First-principles data

Cu2InBSe4 (I-4) / DFT (PBEsol) / volume 20.1 Å³/atom
rock-salt SnS (Fm-3m) / MS0 (remark: doubtful: the cell's symmetry or starting geometry may have kept it from a lower structure) / volume 24.5 Å³/atom; vs lab value: volume = 24.39 Å³/atom (diffraction)
YLuZnIn (I4/mmm) / SOGGA / volume 22.6 Å³/atom
Cd₂ZnSSe₂ (Imm2) / AM05 / volume 25.4 Å³/atom
YNbO4 (P2/c) / r²SCAN+D3(BJ) / volume 12.1 Å³/atom; vs lab value: YNbO4 (C2/c): volume = 12.22 Å³/atom (diffraction)
BiSbTe (C2/m), at 1 GPa / rVV10 / volume 34.6 Å³/atom
cinnabar-type HgSe (P3221) / MACE-MPA-0+D3(BJ) (machine-learned potential) / volume 26.3 Å³/atom; vs lab value: HgSe (F-43m): volume = 28.15 Å³/atom (diffraction)
ZrNbAs (I4/mmm), biaxially strained by -0.8% in the (001) plane / DFT (PBEsol) / volume 17.8 Å³/atom
V₂Ru₃In (P4/mmm) / OFR2 / volume 14.3 Å³/atom
CuCNSe (R3m) / PET-OMat-S+D3(BJ) (machine-learned potential) / volume 19.3 Å³/atom
rock-salt zinc telluride (Fm3̄m) / PET-OMat-S (machine-learned potential) / volume 24.2 Å³/atom; vs lab value: ZnTe (F-43m): volume = 28.08 Å³/atom (diffraction)
Si₇C (P4̄m2) / CHGNet 0.3.0 (machine-learned potential) (remark: doubtful: it relaxed to a cell whose proportions differ from the given one's by over 8%) / volume 16.8 Å³/atom
InAl2N3 (I-4m2), +1.5% uniaxial strain along [110] / DFT (r2SCAN) / volume 12.0 Å³/atom
SrPd₂Ge₂ (I4/mmm) / PET-OMat-S (machine-learned potential) / volume 20.5 Å³/atom
BaSrCa₂Ni₄Si₄ (I4mm) / DFT (PBEsol) / volume 21.1 Å³/atom
LuTiNO₂ (I2₁2₁2₁) / hybrid DFT (HSE06) / volume 11.2 Å³/atom